Simulation summary

According to DFT-PBE, Cd4S2SeTe (I-4m2, tetragonal) (remark: doubtful) has a density of electronic states g(E) within roughly 0.2 eV on either side of the Fermi level of 0.171 states/eV per atom.
At the DFT-PBEsol level, ZrAl3-type Pd3Tl ((110) plane strained biaxially by +0.5%) shows an a-axis length of 4.100 Å, a length of lattice vector c of 15.41 Å, a volumetric mass density of 13.43 g/cm³, a nearest-neighbor distance averaged over all atoms of 2.808 Å, a distance from palladium to the closest atom in its first coordination shell of 2.804 Å and a longest Pd bond length in the first coordination shell of 2.915 Å. In the lab, unstrained Pd3Tl (I4/mmm) shows a = 4.107, c = 15.303 Å (X-ray and neutron powder diffraction).
According to PBE+D3, AlBAs2 (P-6m2) has a density of electronic states g(E) within roughly 0.2 eV on either side of the Fermi level of 0.068 states/eV per atom.
At the DFT (LDA) level, WPF (P-6m2, hexagonal) shows a density of electronic states g(E) within roughly 0.2 eV on either side of the Fermi level of 0.915 states/eV per atom.
At the PBE+D3 level, Li4BaSe2I2 (P4/mmm, tetragonal) shows a directional harmonic mean hole mass ⟨1/mh*⟩⁻¹ of 0.711 mₑ, a Hill shear modulus of 10.01 GPa, an E_Hill of 26.30 GPa, a second-order elastic constant C11 of 43.74 GPa and a second-order elastic constant C12 of 22.04 GPa.
According to optB86b-vdW, GeSn2C3 (C2/m, monoclinic) (remark: doubtful: it includes the strain energy of another functional's geometry) has a formation enthalpy of 0.86 eV/atom.
At the DFT-PBE level, Sc2InGaO6 (R3, rhombohedral) ((10-10) plane strained biaxially by -0.75%) (remark: doubtful) shows a directional harmonic mean hole mass ⟨1/mh*⟩⁻¹ of 2.122 mₑ.
At the DFT-PBEsol level, a sheet of Bi2SeS2 shows a VBM depth below vacuum of 5.22 eV.